At the BEEF-vdW level, Sc-site Mg in AlNb₂Sc (P4/mmm) (on 1 of 8 sublattice sites) shows a near-Fermi-level density of states (DOS, window half-width ≈ 0.4 eV) of 0.875 states/eV per atom. According to DFT-r2SCAN, the (110) surface of CoNi2Cu2Al5 (P4mm) (8.2 Å film) has a mean nearest-neighbour distance of 2.459 Å, a slab thickness d between the centres of the outermost atoms of 6.416 Å and a min. internuclear distance of 2.369 Å. According to PET-OMat-S (machine-learned potential), Hf-site Bi (site 1 of 2) in Hf₂Se₈TaTi (P2/m) (on 1 of 4 sublattice sites) (remark: doubtful: it includes the strain energy of another functional's geometry) has a substitution energy E_sub of 4.22 eV. At the DFT-PBEsol level, Rb substituting for Ba in Ba2ZrFeO6 (Fm-3m) (1 in 6) shows a substitution energy E_sub of 3.63 eV. According to DFT (LDA), Bi substituting for Ti in K2HTiF7 (P21/m) (1 in 4) has a M_tot per cell of 1 μB and a largest local spin magnetic moment μ_spin of 0.362 μB. At the DFT-r2SCAN level, CoFe₁₅ (Pm-3m) shows a near-Fermi-level density of states (DOS, window half-width ≈ 0.4 eV) of 0.715 states/eV per atom, a spin polarization near the Fermi level of -38.26 % and a largest local spin magnetic moment μ_spin of 2.614 μB. According to DFT-r2SCAN, a neutral vacant O site (next to 4 Zn) in CdO₆SnZn₃ (R3m) (33-atom supercell) has a mean radial displacement of the defect's first coordination shell (positive outward) of 0.388 Å and a greatest distance moved by any host atom of 0.882 Å. At the DFT-r2SCAN level, Rb2K2Mg4Bi3Sb (I4mm) (remark: doubtful) shows a harmonic mean of the directional hole effective masses of 0.482 m_0. At the DFT (LDA) level, AsCu₂SbSr (P4/nmm) shows a theoretical band gap Eg of 0.00 eV. According to optPBE-vdW, vanadium-site In in MoTe₄V (P-3m1) (on 1 of 6 sublattice sites) has a M_tot per cell of 5.955 μB and a largest local spin magnetic moment μ_spin of 1.236 μB. At the DFT-PBEsol level, a neutral Zn vacancy (site 6 of 6) in Zn6S2SeTe3 (Cm) (36-atom cell, from the pure elements) shows a formation energy E_f of 2.01 eV. According to DFT-r2SCAN, the (100) surface of Ag3Zn4Al4 (P-1) (4.7 Å film) has a near-Fermi-level density of states (DOS, window half-width ≈ 0.2 eV) of 0.343 states/eV per atom. According to BEEF-vdW, the (11-20) surface of Co5Cu2 (R-3m) (6.2 Å film) has a vacuum work function of 4.64 eV. At the DFT-r2SCAN level, W substituting for Sc (13-fold site) in Sc4HfRu (P4/mmm) (1 in 16) shows a unit-cell edge length a of 3.220 Å, a c lattice constant of 12.26 Å, a mean dopant–neighbour distance over the 13 closest atoms of 2.999 Å and a ΔV_atom/V_atom of -3.258 %. At the DFT-PBEsol level, the (100) surface plane of B₂Mn₂Y (I4/mmm) (film 3.4 angstroms in thickness) shows a vacuum work function of 3.15 eV. According to DFT-PBEsol, the (110) surface of MoAs2 (C2/m) (6.1 Å film) has a surface energy per unit area of 1.32 J m⁻². At the DFT-r2SCAN level, Si₆TaV₂ (C222) shows an E_form of -0.44 eV/atom. At the MS2 level, I₂MgS₂Sr₂ (I4/mmm) shows an E_form of -1.91 eV/atom. According to DFT-PBEsol, a neutral Sn-on-In antisite defect in In₃PtSn₂Sr₃ (P31m) (27-atom supercell) has a near-Fermi-level density of states (DOS, window half-width ≈ 0.4 eV) of 0.363 states/eV per atom. At the DFT-PBEsol level, the (100) surface plane of Sc₂Te₃ (Fddd) (film 4.1 angstroms in thickness) shows an electron affinity (EA) of 4.28 eV. At the vdW-DF-cx level, AgCa₄Mg₃Sr₄ (P1) (remark: doubtful: it includes the strain energy of another functional's geometry) shows an alloy formation enthalpy from the C2/m parent compounds SrCaAg and SrCaMg of 19.79 meV/atom. According to HISS, the (11-20) surface plane of 3R-CuO₂Sc (film 4.8 angstroms in thickness) has a theoretical Eg (direct) of 3.932 eV. When bulk CuO2Sc (3-layer polytype, R-3m) is measured, the optical gap is 3.88 eV (powder, UV-vis absorption spectra). At the DFT-HSE06 level, the (110) surface plane of Ag₂Br₄Pb (C2/m) (film 4.2 angstroms in thickness) (remark: doubtful: it includes the strain energy of another functional's geometry) shows a surface energy per unit area of 0.17 J m⁻². According to PBEsol+DMFT, Zr-site Cr (8-fold site) in Mn5Si3-type Si₃Zr₅ (on 1 of 20 sublattice sites) has a max. long-lived d moment (PM state) of 0.532 μB and a maximum equal-time d-shell moment of 2.112 μB. At the DFT (LDA) level, Si-site In in PuRu₂Si₂ (I4/mmm) (on 1 of 10 sublattice sites) shows a near-Fermi-level density of states (DOS, window half-width ≈ 0.4 eV) of 1.781 states/eV per atom, a spin polarization near the Fermi level of 69.33 %, a M_tot per cell of 25.05 μB and a largest local spin magnetic moment μ_spin of 4.736 μB. At the DFT-HSE06 level, O-site Cl (6-fold site) in BaMgO₈Si₂Sr₂ (P-3m1) (on 1 of 24 sublattice sites) (remark: doubtful: the result may have an error that comes from the set-up or the analysis) shows a mean distance between the dopant and the closest atom of 2.360 Å. According to DFT-PBEsol, Ba₂CaS₃ (Immm) (remark: without LO-TO splitting) has an ω_max(Γ) of 227 1/cm. According to DFT-r2SCAN, the (11-20) surface of La2ZnPtO6 (R-3) (11.4 Å film) has an electron affinity (EA) of 4.70 eV. According to HSE12s, the (100) surface plane of Ag₃Au₄Pd (I4/mmm) (film 6.1 angstroms in thickness) (remark: doubtful: it includes the strain energy of another functional's geometry) has a surface energy per unit area of 0.96 J m⁻². At the DFT-PBEsol level, As₄BeGe₂Zn (I-42m) shows an E_form of -0.13 eV/atom. According to DFT-HSE06, the (110) surface of Pd7Al3 (C2/m) (15.4 Å film) has a theoretical band gap Eg of 0.00 eV. According to HISS, the (100) surface plane of As₂Fe₄Y (P4₂/mnm) (film 7.1 angstroms in thickness) has a net magnetic moment μ of 1.53 Bohr magnetons per atom.